Computed values

Within r2SCAN, Ag3PS4 (silver orthothiophosphate) (Pmn21) is found to have a calculated band gap of 1.6 eV. In experiments on it, the optical gap is 2.43 eV (at room temperature, by diffuse reflectance).